We ran hybrid DFT (HSE06) on In2SrP2 (R-3m) and found that its calculated VBM–CBM gap is 0.9 eV.

When Sr2SnO2SeS (Cm) (+1% biaxial strain in the (100) plane, other dimensions held) is calculated with DFT (LDA), the calculated VBM–CBM gap is 1.8 eV.

We ran r²SCAN+SOC on Al2CuPtTi2 (P-6m2) and found that its calculated VBM–CBM gap is 0.0 eV.

When AlLuO3 (Imma) is calculated with TASK, the calculated VBM–CBM gap is 6.3 eV.

When AgAcOS (P4/nmm) is calculated with MS2, the calculated VBM–CBM gap is 1.5 eV.

We ran DSH+SOC on PbBr3 (C2/m) (+1.12% shear strain between [100] and [010]) and found that its calculated VBM–CBM gap is 3.2 eV.

When PbSrS2O8 (P-3m1) (on the lattice of SrCaS2O8) is calculated with hybrid DFT (HSE06), the calculated VBM–CBM gap is 5.7 eV.

We ran hybrid DFT (HSE06) on CrAl2Ga2 (Fmmm) and found that its calculated VBM–CBM gap is 0.0 eV.

We ran hybrid DFT (HSE06) on Zn5MgS4Se2 (P3m1) and found that its calculated VBM–CBM gap is 2.8 eV.

We ran HSE06+D3(BJ) on BiSb3Te6 (Cm) and found that its calculated VBM–CBM gap is 0.4 eV. As measured, BiSb3Te6 (alloy, R-3m) has a band gap of 0.17 eV (FTIR absorption edge).

We ran hybrid DFT (HSE06) on GaIr2Zn (Fm-3m) (on the lattice of ZnCo2Ga) and found that its calculated VBM–CBM gap is 0.0 eV.

When CuGa3Sb2Te2 (P-4m2) is calculated with HISS, the calculated VBM–CBM gap is 1.0 eV.